1. Ni$_{3}$In (space group P6$_{3}$/mmc, No. 194): MACE-MPA-0 (machine-learned potential) formation energy -0.1 eV per atom [expt.: formation enthalpy = -46.93 kJ/mol, or -0.1216 eV/atom (298.15 K, experimental value quoted from Schmid)]
2. Ni$_{2}$AgS$_{4}$ (space group P2/m, No. 10): DFT (r2SCAN) formation energy -0.3 eV per atom
3. KLiCrO$_{4}$ (space group I$\bar{4}$, No. 82): DFT (r2SCAN) formation energy -2.1 eV per atom
4. Ba$_{4}$MgZn$_{3}$Ge$_{4}$ (space group Imm2, No. 44): SevenNet-0 (machine-learned potential) formation energy -0.5 eV per atom
5. AuCu2Ag (space group I-4m2): r2SCAN+SOC formation energy 0.0 eV per atom
6. Nb3CrC3 (space group R3m): WC (remark: doubtful: it includes the strain energy of another functional's geometry) formation energy -0.5 eV per atom
7. InAsS3Se (space group P1): PBEsol+D3 (remark: doubtful: it includes the strain energy of another functional's geometry) formation energy -0.2 eV per atom
8. InAl$_{2}$NP$_{2}$ (space group P3m1, No. 156): DFT (LDA) (remark: doubtful: it includes the strain energy of another functional's geometry) formation energy -0.5 eV per atom
9. Cd$_{5}$HgS$_{3}$Te$_{3}$ (space group Cm, No. 8): MACE-MPA-0 (machine-learned potential) formation energy -0.5 eV per atom
10. GaSnBi$_{2}$ (space group Fm$\bar{3}$m, No. 225): DFT (r2SCAN) formation energy 0.3 eV per atom
11. Li2CdSiTe4 (space group P1): SG4 (remark: doubtful: it includes the strain energy of another functional's geometry) formation energy -0.4 eV per atom
12. Nb$_{2}$FeIr$_{3}$ (space group Cmmm, No. 65): AM05 (remark: doubtful: it includes the strain energy of another functional's geometry) formation energy -0.4 eV per atom
13. Ir$_{3}$Rh$_{3}$Pt$_{2}$Al$_{8}$ (space group C2/m, No. 12): LDA+SOC (remark: doubtful: it includes the strain energy of another functional's geometry) formation energy -1.0 eV per atom
14. FeCo (space group Pnma): MACE-MPA-0 (machine-learned potential) formation energy 0.1 eV per atom
15. CoPt$_{2}$Ni$_{5}$ (space group I4/mmm, No. 139): DFT (r2SCAN) formation energy 0.0 eV per atom
16. CaHgAs (space group C2/m, No. 12): PBEsol+D3 formation energy -0.9 eV per atom
17. Nb2Co2GaBi (space group I-42d): TM (remark: doubtful: it includes the strain energy of another functional's geometry) formation energy -0.2 eV per atom
18. MnCo$_{8}$ (space group I4/mmm, No. 139): DFT (r2SCAN) formation energy 0.0 eV per atom
19. InGa6N4As3 (space group R3m): DFT (r2SCAN) formation energy -0.2 eV per atom
20. CuAu$_{3}$Ag$_{2}$In$_{4}$Sn$_{2}$ (space group Pmm2, No. 25): r2SCAN+SOC (remark: doubtful: it includes the strain energy of another functional's geometry) formation energy -0.1 eV per atom
21. TaRh (space group Pmma, No. 51): optB86b-vdW (remark: doubtful: it includes the strain energy of another functional's geometry) formation energy -0.5 eV per atom
22. CoWS2Se2 (space group P-3m1): TM (remark: doubtful: it includes the strain energy of another functional's geometry) formation energy -0.4 eV per atom
23. Pb$_{3}$P$_{4}$ (space group P$\bar{4}$3m, No. 215): DFT (r2SCAN) formation energy 0.3 eV per atom
24. MnPtCoAl (space group F$\bar{4}$3m, No. 216): r2SCAN+rVV10 formation energy -0.7 eV per atom
25. AuSnBi (space group I4mm, No. 107): BEEF-vdW formation energy 0.0 eV per atom
26. Zr$_{3}$S$_{3}$Se$_{2}$Te (space group P3m1, No. 156): TM (remark: doubtful: it includes the strain energy of another functional's geometry) formation energy -1.4 eV per atom
27. Cu$_{4}$PbGeS$_{4}$Se$_{2}$ (space group Cm, No. 8): hybrid DFT (HSE06) (remark: doubtful: it includes the strain energy of another functional's geometry) formation energy -0.3 eV per atom
28. MgSb$_{2}$O$_{6}$ (space group P$\bar{3}$1m, No. 162): RPA@r2SCAN formation energy -1.9 eV per atom [expt.: MgSb2O6 (P42/mnm): formation enthalpy = -1733 kJ/mol, or -1.996 eV per atom (at 298 K, from the Gibbs energy and entropy)]
29. Sr$_{4}$Hf$_{3}$TiO$_{11}$ (space group Pm, No. 6): r2SCAN+rVV10 (remark: doubtful: it includes the strain energy of another functional's geometry) formation energy -3.5 eV per atom
30. As2 O8 Sr1 Ti1 (space group C2/c, monoclinic): DFT (r2SCAN) formation energy -2.3 eV per atom
31. Hf$_{3}$BN$_{2}$ (space group Immm, No. 71): PET-OMAD-S (machine-learned potential) formation energy -1.5 eV per atom
32. Ag$_{2}$Cu$_{3}$CoSn$_{2}$ (space group Pm, No. 6): PET-OMat-S (machine-learned potential) formation energy 0.1 eV per atom